First-principles data

tantalum disulphide in No. 166, -2.4% biaxial strain in the (0001) plane, other dimensions held; HSE06+D3(BJ) (remark: without LO-TO splitting); top zone-centre optical mode: 417 cm-1 [expt.: unstrained TaS2 (2H, P63/mmc): highest zone-centre phonon 404 cm⁻¹ (single crystal, 300 K, Raman spectroscopy)]
TiSnS2Se2 in No. 44; PET-OMAD-S (machine-learned potential) (remark: without LO-TO splitting); top zone-centre optical mode: 331 cm-1
LuAuOS in No. 67; hybrid DFT (HSE06); enthalpy of formation: -1.97 eV atom⁻¹
zirconium titanium platinum silicide ZrTiPt2Si2 in No. 115, -0.8% biaxial strain in the (100) plane; DFT (r2SCAN); calculated smallest valence-to-conduction band gap at the same k-point: 1.323 eV
HfSi3C4 in No. 115, on the lattice of TiSi3C4; DFT-PBEsol (remark: without LO-TO splitting); top zone-centre optical mode: 892 cm-1
lithium strontium phosphide LiSrP in No. 194; DFT-PBEsol; enthalpy of formation: -1.00 eV atom⁻¹
ringwoodite (dimagnesium silicate), +3% uniaxial strain along [111]; DFT (LDA); elastic strain energy: 7.943 meV/atom; σ_uniaxial (tensile > 0): 9.756 GPa
strontium gold magnesium germanide SrAu2MgGe in No. 44; PET-MAD-S 1.6 (machine-learned potential); enthalpy of formation: -0.63 eV atom⁻¹